## trigonal Hf$_{3}$ZrC$_{2}$Se$_{2}$ (space group P3m1, no. 156)
r2SCAN results
avg. Bader charge (Hf): 1.82 e
avg. Bader charge (Zr): 1.73 e
avg. Bader charge (C): -2.27 e
avg. Bader charge (Se): -1.32 e

## trigonal AgMgRuF$_{6}$ (space group P$\bar{3}$1c, no. 163)
r2SCAN results
shear modulus G: 16.8 GPa
elastic modulus (E): 45.9 GPa
negative ratio of transverse to axial strain: 0.36
volumetric mass density: 4.57 g/cm³
hydrostatic bulk modulus: 51.6 GPa
universal elastic anisotropy (A$_{U}$): 0.69

## monoclinic Y$_{2}$Sc (space group Cm, no. 8)
r2SCAN results
bulk modulus: 44 GPa

## Ca8Pt2Au3 (space group Cmmm)
r2SCAN results
computed band gap: 0.00 eV

## SmH2 (space group Fm-3m)
r2SCAN results
Bader volume averaged over Sm sites: 19.7 Å3
Bader volume averaged over H sites: 9.5 Å3

## CaGaBi2 (space group P4/nmm)
r2SCAN+rVV10 results
ΔH$_{f}$: -0.39 eV/atom

## triclinic Fe$_{3}$Cr$_{2}$Sn(PO$_{4}$)$_{6}$ (space group P1, no. 1)
r2SCAN+U results
density of states at the Fermi level with spin-orbit coupling: 0.22 per eV per atom

## cubic Cs$_{2}$TlLuF$_{6}$ (space group Fm$\bar{3}$m, no. 225)
HSE06 results
computed band gap: 6.02 eV

## yellow TlI
HSE06 results
computed smallest valence-to-conduction band separation at the same k-point: 2.62 eV
computed E$_{g}$^SOC: 2.15 eV
computed lowest direct bandgap including spin-orbit interaction: 2.28 eV
measured: band gap = 2.8 eV, band gap = 2.87 eV (single crystal, 2 K, polarised reflectance)

## ZrMnAl (space group Amm2)
r2SCAN results
saturation magnetic polarisation J$_{s}$: 0.26 T
spin polarization P at the Fermi energy: 1 %

## monoclinic Y$_{3}$Ni$_{2}$Sn$_{4}$ (space group C2/m, no. 12)
r2SCAN results
shear modulus G: 42.2 GPa
elastic modulus (E): 108 GPa
negative ratio of transverse to axial strain: 0.28
volumetric mass density: 7.01 g/cm³
hydrostatic bulk modulus: 82.2 GPa
universal elastic anisotropy (A$_{U}$): 1.1

## monoclinic C$_{12}$H$_{16}$Cu$_{3}$N$_{16}$O$_{2}$ (space group C2/m, no. 12)
r2SCAN+rVV10 results
avg. Bader charge (Cu): 0.91 e
avg. Bader charge (C): 0.52 e
avg. Bader charge (O): -1.14 e
avg. Bader charge (N): -0.48 e
avg. Bader charge (H): 0.06 e

## monoclinic Zr$_{3}$Ni$_{2}$Si$_{4}$ (space group C2/m, no. 12)
r2SCAN results
remark: metallic, and in good metals electrons carry most of the heat
K/G: 1.81
longitudinal speed of sound: 6.90 km s⁻¹
speed of sound (transverse waves): 3.89 km s⁻¹
Debye sound velocity v$_{D}$: 4.33 km s⁻¹
Debye temperature: 518 K
κ$_{min}$: 1.3 W/(m K)

## monoclinic Y$_{4}$Ni$_{2}$AlGe$_{4}$ (space group C2/m, no. 12)
r2SCAN results
number of electrons in occupied 4d states per Y atom: 2.2
E$_{F}$-referenced center of mass of the occupied Y 4d partial DOS: -2.47 eV
number of electrons in occupied 3d states per Ni atom: 8.9
E$_{F}$-referenced center of mass of the occupied Ni 3d partial DOS: -1.90 eV
number of electrons in occupied 3p states per Al atom: 2.1
E$_{F}$-referenced center of mass of the occupied Al 3p partial DOS: -2.84 eV

## monoclinic Ba$_{4}$BiI$_{3}$ (space group P2/c, no. 13)
r2SCAN+rVV10 results
density of states at the Fermi level: 0.48 per eV per atom

## tetragonal Y$_{2}$NiAu$_{3}$Ga$_{4}$ (space group P$\bar{4}$m2, no. 115)
r2SCAN results
density of states at the Fermi level with spin-orbit coupling: 0.49 per eV per atom